First-principles data

As measured, ZnAl2Se4 (I-4) has a volume of 23.58 Å³/atom (diffraction). We ran PBE on defect chalcopyrite ZnAl2Se4 and found that its volume is 24.9 Å³/atom.

We ran PBE on cubic WIrGe2 (Fm-3m) (remark: without LO-TO splitting) and found that its top optical phonon is 202 cm-1.

We ran WC on BP (P-6m2) (remark: doubtful: it includes the strain energy of another functional's geometry) and found that its energy relative to the zinc blende structure is 1260 meV/atom.

We ran PBEsol on Mg3Sb2 (P-3m1) (-1% uniaxial strain along [11-20]) and found that its mean transverse strain is 0.325 %.

We ran r2SCAN on tetragonal Sb2AlNAs2 (I-4m2) and found that its density is 5.069 g/cm³, its mean distance to the nearest neighbour is 2.367 Å, its lattice constant a is 4.168 Å, its lattice constant c is 16.38 Å and its mean distance from the Sb site to its 2 nearest neighbours is 2.262 Å.

When D022 TiAl3 (I4/mmm) (at a pressure of 6 GPa) is calculated with rVV10 (remark: without LO-TO splitting), the top optical phonon is 377 cm-1.

Measurements on unstrained KLiTe (P4/nmm) find a = 4.839, c = 7.717 Å (diffraction). When tetragonal KLiTe (P4/nmm) (uniaxial strain ∥ [001]: +1%) is calculated with PBEsol, the lattice constant a is 4.761 Å, the lattice constant c is 7.723 Å, the density is 3.294 g/cm³, the mean distance to the nearest neighbour is 3.068 Å, the shortest distance from Li to its first shell of neighbours is 2.841 Å and the longest distance from Li to its first shell of neighbours is 2.841 Å.

In the lab, unstrained LaSb (Fm-3m) shows a volume of 33.93 Å³/atom (diffraction). When rock-salt LaSb (Fm-3m) (-2% biaxial strain in the (001) plane) is calculated with PBEsol, the volume is 32.4 Å³/atom.

We ran PET-MAD-S 1.6 (machine-learned potential) on HfMoTi2N4 (I-4m2) (remark: without LO-TO splitting) and found that its top optical phonon is 568 cm-1.

When L10 TiAl (at a pressure of 10 GPa) is calculated with vdW-DF-cx, the density of states within about 0.2 eV of the Fermi level is 0.857 states/eV per atom, the mean Fermi velocity is 3.867 10⁵ m/s, the Drude plasma energy (mean over directions) is 5.178 eV, the Drude plasma energy (in the basal plane) is 5.358 eV, the Drude plasma energy (along c) is 4.798 eV and the resistivity times mean free path, ρλ (mean over directions) is 8.153 10⁻¹⁶ Ω m².

We ran PBEsol on IrCu2 (I4/mmm) and found that its resistivity times mean free path, ρλ (mean over directions) is 6.940 10⁻¹⁶ Ω m², its resistivity times mean free path, ρλ (in the basal plane) is 5.319 10⁻¹⁶ Ω m², its resistivity times mean free path, ρλ (along c) is 17.77 10⁻¹⁶ Ω m², its Poisson's ratio (Hill average) is 0.342, its longitudinal speed of sound in a polycrystal is 4.810 km/s and its transverse speed of sound in a polycrystal is 2.357 km/s.

When trigonal Ag2Ga3 (P-3m1) is calculated with r2SCAN, the energy of formation is 0.12 eV/atom.

Experimentally, Ag2S (P21/c) has a band gap of 1.1 eV (approximate value). When Ag2S (Pn-3m) is calculated with HSE06@PBE, the calculated smallest direct gap is 2.657 eV.

In the lab, ScB2 (P6/mmm) shows a formation enthalpy of -307 kJ/mol, or -1.06 eV/atom (298 K, solute-solvent drop calorimetry). We ran PBEsol on AlB2-type ScB2 and found that its energy of formation is -0.89 eV/atom.

Experiment gives MoPt2 (Immm) a volume of 14.77 Å³/atom (diffraction). We ran PET-OMat-S (machine-learned potential) on orthorhombic MoPt2 (Immm) and found that its volume is 15.4 Å³/atom.

We ran PET-OMAD-S (machine-learned potential) on cubic Zr4CN3 (Pm-3m) and found that its volume is 12.0 Å³/atom.

We ran PBEsol on zinc-blende AlP (F-43m) and found that its volume is 20.5 Å³/atom.

We ran PBEsol on beta-BaCu2S2 and found that its energy of formation is -1.01 eV/atom.

When Li2O (antifluorite, Fm-3m) at ambient pressure is measured, the highest zone-centre phonon is 520 cm⁻¹ (powder, Raman spectroscopy). We ran PET-OMAD-S (machine-learned potential) on α-Li2O (at a pressure of 10 GPa) (remark: without LO-TO splitting) and found that its top optical phonon is 603 cm-1.

We ran PBEsol on calcite LuBO3 and found that its elastic constant C33 is 171.1 GPa, its elastic constant C44 is 69.29 GPa, its Poisson's ratio (Hill average) is 0.314, its longitudinal speed of sound in a polycrystal is 5.938 km/s, its transverse speed of sound in a polycrystal is 3.093 km/s and its elastic Debye temperature is 460.0 K.

We ran r2SCAN+D3(BJ) on AuAlGa (F-43m) and found that its density of states within about 0.4 eV of the Fermi level is 0.280 states/eV per atom.

As measured, RbH (Fm-3m) has a density of 2.59 g/cm³ (rock-salt) and a = 6.037 Å (rock salt, X-ray diffraction). We ran PBEsol on rock-salt RbH (Fm-3m) and found that its density is 2.760 g/cm³, its mean distance to the nearest neighbour is 2.963 Å, its lattice constant a is 5.926 Å and its mean distance from the H site to its 6 nearest neighbours is 2.963 Å.

We ran PBEsol on cubic perovskite RbMgF3 and found that its energy of formation is -3.26 eV/atom.

When CaF2-type PtAl2 (at a pressure of 3 GPa) is calculated with AM05, the density of states within about 0.2 eV of the Fermi level is 0.385 states/eV per atom and the mean Fermi velocity is 10.05 10⁵ m/s.

Experimentally, OsAsS (P21/c) has a band gap of 1.3 eV (powder, 300 K, optical). We ran HSE06 on arsenopyrite-type OsAsS and found that its calculated band gap is 1.97 eV.

When unstrained KTaO3 (perovskite, Pm-3m) is measured, the band gap is 3.5 eV. We ran GW (G₀W₀@PBE) on cubic KTaO3 (uniaxial strain ∥ [001]: -3%) and found that its calculated band gap is 3.25 eV.

When tetragonal NaInSe2 (I4/mcm) is calculated with HSE06@PBE, the calculated band gap is 2.13 eV.

Experimentally, RuAl (Pm-3m) has a resistivity of 14.3 μΩ cm (polycrystal, 300 K, van der Pauw). We ran PBEsol on CsCl-type RuAl and found that its phonon-limited resistivity at 300 K is 6.7 μΩ cm.

Measurements on GaP (F-43m) find an electron mass of 0.25 m_e (n-type, cyclotron mass, B along [100], pulsed-field cyclotron resonance). When zinc-blende GaP (F-43m) (at a pressure of 1 GPa) is calculated with vdW-DF2 (remark: doubtful), the mean electron mass is 0.31 m_e.

When hcp Hf (P63/mmc) (at 3 GPa) is calculated with MS2, the density of states within about 0.2 eV of the Fermi level is 0.725 states/eV per atom and the mean Fermi velocity is 3.870 10⁵ m/s.

In the lab, KBr (Fm-3m) shows a bulk modulus of 15.4 GPa (298 K, compressibility). We ran PET-OMAD-S (machine-learned potential) on rock-salt KBr and found that its bulk modulus is 15 GPa.

We ran PBE on YTaO4 (I-4m2) and found that its hole mass (harmonic mean over directions) is 2.886 m_e.